{"compound": "cubic perovskite LaTiO3", "system": "(001) in-plane biaxial strain of -1.2%", "method": "WC", "V/N [Å³ per atom]": 12, "measured": "unstrained LaTiO3 (Pm-3m): volume 12.05 Å³/atom (diffraction)"}
{"compound": "omega-Ta", "method": "r2SCAN", "elastic tensor component C44 [GPa]": -4.40}
{"compound": "Zn4Te3Se", "space_group": "P-43m", "method": "LDA", "directionally averaged hole effective mass (harmonic mean) [m_e]": 0.180, "arithmetic mean of the Voigt and Reuss shear moduli [GPa]": 26.61, "VRH Young's modulus [GPa]": 69.27, "elastic tensor component C11 [GPa]": 80.95, "elastic tensor component C12 [GPa]": 46.89}
{"compound": "Ti4CN3", "space_group": "Pmmm", "system": "(001) in-plane biaxial strain of +1.5%", "method": "MACE-MPA-0 (machine-learned potential)", "V/N [Å³ per atom]": 10}